orthorhombic GeMnN₂ | HSE06 | atomic volume 11.9 Å3/atom
rock-salt SrTe [Fm3̄m, No. 225] | r²SCAN | bulk modulus B 35 GPa [lab value: bulk modulus = 40 GPa (powder, high-pressure X-ray diffraction)]
W2SeS3 [P63/mmc] | r²SCAN | ΔHf -0.83 eV atom⁻¹
Al₃C₄LaSi [I4/m, No. 87] | r²SCAN | D_calc 4.41 g/cm^3 | E_hull (compound itself excluded from the hull) 8 meV per atom | cohesive energy (E_coh) 5.86 eV atom⁻¹
Na14Hg [P42/mnm] | r²SCAN | ΔHf -0.02 eV atom⁻¹
ScSiS3 [C2/m] | r²SCAN | total magnetic moment per atom 0.00 μB/atom
Te₃TlW₃ (213̄0) surface [P6₃/m, No. 176] | r²SCAN+rVV10 | surface energy 0.32 J/m²
C₂Sc₂Zr [R3̄m, No. 166] | r²SCAN+rVV10 | ΔHf -0.74 eV atom⁻¹
AlBCdS₄ (101) surface [I4̄, No. 82] | r²SCAN+rVV10 (remark: may be polar) | surface energy 0.71 J/m²
Br₄Cs₂Mg [Pnma, No. 62] | r²SCAN+rVV10 | D_calc 3.79 g/cm^3 | E_hull (compound itself excluded from the hull) 25 meV per atom | cohesive energy (E_coh) 3.25 eV atom⁻¹
CsSSe [P1̄, No. 2] | r²SCAN+rVV10 | shear modulus G 5 GPa | Young's modulus (Y) 13 GPa
Fe₁₁O₃₂P₈Ti [P1, No. 1] | r²SCAN+U | bulk modulus B 97 GPa
Ba₅F₁₂K₂ [P1, No. 1] | r²SCAN+rVV10 | total magnetic moment per atom 0.00 μB/atom
ordered Mg₀.₅Hg₀.₅Te [R3m, No. 160], V_{Hg}×, at the Hg-rich extreme | r²SCAN+rVV10 | formation enthalpy 1.82 eV
AuCsSn₁₅Te₁₅ [P1, No. 1] | r²SCAN+rVV10 | total magnetic moment per atom 0.00 μB/atom
Br₂Ca (100) surface [Pa3̄, No. 205] | r²SCAN+rVV10 | surface energy 0.38 J/m²